{"compound": "Ba3V2O8", "space_group": "R-3m", "system": "at 12 GPa", "method": "B1WC", "calculated bandgap energy [eV]": 5.42, "measured": "Ba3V2O8 (R-3m) at ambient pressure: band gap = 3.8 eV (powder, diffuse reflectance)"}
{"compound": "Lu2SnN", "space_group": "R-3m", "method": "r2SCAN+D3(BJ)", "N(E) within ~0.2 eV of EF [states/eV per atom]": 0.232, "average electron speed at the Fermi level [10⁵ m/s]": 6.736}
{"compound": "Ru4Al3Si", "space_group": "Pmmm", "method": "HSE06", "atomic volume [Å^3/atom]": 12.8}
{"compound": "GaAl3O4", "space_group": "P1, #1", "system": "under uniaxial strain of -1.2% in the [001] direction", "method": "r2SCAN", "E(ε) − E(0) [meV per atom]": 0.937, "uniaxial stress σ (positive in tension) [GPa]": -1.682}
{"compound": "VCoSi", "space_group": "F-43m", "system": "+2.4% biaxial strain in the (001) plane", "method": "LDA", "calculated bandgap energy [eV]": 0.36}
{"compound": "TiHf3O8", "space_group": "C2/m, #12", "method": "PBEsol", "lowest zone-centre optic mode frequency (negative when imaginary) [cm^-1]": 68.65}
{"compound": "TiMoS3Te", "space_group": "P3m1", "system": "at 4 GPa", "method": "r2SCAN+D3(BJ)+SOC", "net spin moment [μ_B/atom]": 0.12}
{"compound": "TaLuS4", "space_group": "C2/c, #15", "system": "[001] axis strained by +1.5%, remaining dimensions unchanged", "method": "HSE12+SOC", "calculated bandgap energy [eV]": 1.53}
{"compound": "PbHgCa2", "space_group": "Fm-3m, #225", "method": "MACE-MPA-0 (machine-learned potential)", "formation energy from the elements [eV per atom]": -0.60}
{"compound": "K3HF2", "space_group": "P-3m1", "method": "HSE06", "remark": "doubtful: it includes the strain energy of another functional's geometry", "formation energy from the elements [eV per atom]": -1.93}
{"compound": "MoSiC2", "space_group": "Pmn21, #31", "method": "MACE-MPA-0 (machine-learned potential)", "remark": "doubtful: the cell is unstable against strain in DFT", "arithmetic mean of the Voigt and Reuss shear moduli [GPa]": 73.31, "Hill-averaged Young's modulus [GPa]": 189.4, "νH": 0.292, "longitudinal sound speed in the polycrystalline material [km/s]": 6.863, "S-wave velocity of the polycrystalline material [km/s]": 3.719, "ΘD (elastic) [K]": 545.9}
{"compound": "Ca4SbCl5", "space_group": "Immm, #71", "method": "PBEsol", "lowest zone-centre optic mode frequency (negative when imaginary) [cm^-1]": 45.93}
{"compound": "CuRh3Ca2", "space_group": "R-3m, #166", "method": "optB88-vdW", "remark": "doubtful: it includes the strain energy of another functional's geometry", "formation energy from the elements [eV per atom]": -0.49}
{"compound": "CuCNSe", "space_group": "R3m, #160", "method": "RPA@r2SCAN", "formation energy from the elements [eV per atom]": 0.26}
{"compound": "AuLi2NaI4", "space_group": "I-42m, #121", "system": "at the lattice parameters of NaLi2AgI4", "method": "mBEEF", "calculated bandgap energy [eV]": 2.91}
{"compound": "orthorhombic tridymite (SiO2)", "space_group": "C2221, #20", "system": "P = 4.5 GPa", "method": "r2SCAN", "remark": "without LO-TO splitting", "highest phonon wavenumber at q = 0 (without LO–TO splitting) [cm^-1]": 1278, "measured": "SiO2 (P42/mnm) at ambient pressure: highest zone-centre phonon = 966.2 cm⁻¹ (Raman)"}